First-principles data

Formula, Symmetry, Case, Functional, Result, observed
InLi₃, "Fm3̄m, cubic", -, PET-MAD-S 1.6 (machine-learned potential), shear modulus (Hill average) 9.72 GPa; Young's modulus (Hill average) 25.73 GPa; elastic constant C11 27.36 GPa; elastic constant C12 22.78 GPa; elastic constant C44 22.59 GPa; Poisson's ratio (Hill average) 0.324, -
RuO4, C2/c, at 8 GPa, r2SCAN+rVV10, hole mass (harmonic mean over directions) 1.419 m_e, -
Nb₂TaK₃O₉, "P4/mmm, tetragonal", -, PET-OMat-S (machine-learned potential), volume 13.2 Å³ per atom, -
δ′-NbN, "P6₃/mmc, hexagonal", -, PBE, volume 10.8 Å³ per atom, volume 10.55 Å³/atom (diffraction)
ZnMgLi₄SiGeO₈, "Pm, monoclinic", at 4.5 GPa, PBEsol, longest distance from Ge to its first shell of neighbours 1.767 Å; change in volume -4.428 %, -
Mn₂As, "P4/nmm, tetragonal", +1.2% uniaxial strain along [110], PBEsol, mean transverse strain -0.250 %, -
MgSiCSe, "R3m, rhombohedral", -, MACE-MPA-0 (machine-learned potential), formation energy 0.11 eV per atom, -
Ga2AlP3, P3m1, on the lattice of Ga2AlAs3, PBE0@PBE, theoretical band gap 2.26 eV, -